Within PET-OMat-S (machine-learned potential), Co2FeBe in P4/mmm is found to have a mean atomic volume of 10.1 A^3/atom. ordered Cd0.2Zn0.8S0.8Se0.2 in R3m was studied in PET-MAD-S 1.6 (machine-learned potential), where its mean atomic volume equals 21.3 A^3/atom. Pt2Ni2GeSi3 in Pm (+1% uniaxial strain along [100]) was studied in PBEsol, where its mean atomic volume equals 13.7 A^3/atom. HgPb5Te6 in P-6m2 was studied in MACE-MPA-0 (machine-learned potential), where its mean atomic volume equals 43.5 A^3/atom. chalcopyrite GaCuS2 (started as I-42d) was studied in revPBE+D3(BJ), where its mean atomic volume equals 18.2 A^3/atom. As measured, it has a volume of 18.75 Å³/atom (diffraction). FeTeSe in Pmn21 (-0.75% uniaxial strain along [010]) was studied in PBEsol, where its mean atomic volume equals 18.0 A^3/atom. AgTaO3 in R3c was studied in PBE, where its mean atomic volume equals 12.5 A^3/atom. Measurements on it find a volume of 12.10 Å³/atom (diffraction). Sn3S5Se in P3m1 was studied in PET-OMAD-S+D3(BJ) (machine-learned potential), where its mean atomic volume equals 21.4 A^3/atom. Within PBE+D3(BJ), PtHfSe4 in P2/m (+1.5% biaxial strain in the (100) plane) is found to have a mean atomic volume of 22.7 A^3/atom. Cr2O3 in R-3c (at 10 GPa) was studied in SevenNet-0 (machine-learned potential), where its mean atomic volume equals 9.8 A^3/atom. In experiments on Cr2O3 (R-3c) at ambient pressure, the volume is 9.64 Å³/atom (298 K, diffraction). CoPt2Ni3 in Cm (+1.6% biaxial strain in the (100) plane) was studied in PBEsol, where its mean atomic volume equals 12.3 A^3/atom. Within PBEsol, ordered SnSi1.5Ge0.5C2 in Cm (+1% biaxial strain in the (001) plane) is found to have a mean atomic volume of 14.6 A^3/atom. wurtzite MgTe (at 4 GPa) was studied in PBEsol, where its mean atomic volume equals 30.4 A^3/atom. Experimentally, MgTe (P63mc) at ambient pressure has a volume of 33.00 Å³/atom (diffraction). AlAs was studied in LDA, where its mean atomic volume equals 22.4 A^3/atom. Experimentally, it has a volume of 22.67 Å³/atom (diffraction). Within PBEsol, ordered Ge0.125Si0.875 in Cm (started as Cm) is found to have a mean atomic volume of 20.4 A^3/atom. Within PBEsol, L12 Fe3Ge (-0.5% uniaxial strain along [110]) is found to have a mean atomic volume of 11.6 A^3/atom. In the lab, unstrained Fe3Ge (P63/mmc) shows a volume of 12.21 Å³/atom (diffraction). Within PBEsol, Ag2AuCo in Pmm2 (spins ferromagnetic) is found to have a mean atomic volume of 15.3 A^3/atom. Within PET-OMAD-S (machine-learned potential), B2 TiRu is found to have a mean atomic volume of 14.1 A^3/atom. In experiments on it, the volume is 14.47 Å³/atom (diffraction). PbMgS2 in R3m (at 8 GPa) was studied in SevenNet-0 (machine-learned potential), where its mean atomic volume equals 24.3 A^3/atom. zinc blende ZnO was studied in PET-MAD-S 1.6+D3(BJ) (machine-learned potential), where its mean atomic volume equals 11.7 A^3/atom. As measured, ZnO (P63mc) has a volume of 11.90 Å³/atom (293 K, diffraction). AlGa2BP4 in Pmm2 was studied in rVV10, where its mean atomic volume equals 22.6 A^3/atom. Within PBE+D3(BJ), Sb8Te9 in R-3m (-2% uniaxial strain along [11-20]) is found to have a mean atomic volume of 31.1 A^3/atom. Experiment gives unstrained Sb8Te9 (R-3m) a volume of 31.85 Å³/atom (293 K, diffraction). Within MACE-MPA-0 (machine-learned potential), NaO in Pm-3m is found to have a mean atomic volume of 12.1 A^3/atom. Experimentally, NaO (P-62m) has a volume of 12.48 Å³/atom (diffraction). Within PET-MAD-S 1.6 (machine-learned potential), NaScF4 in R-3m (+2.4% uniaxial strain along [0001]) is found to have a mean atomic volume of 12.2 A^3/atom. Experiment gives unstrained NaScF4 (P31) a volume of 12.50 Å³/atom (293 K, diffraction).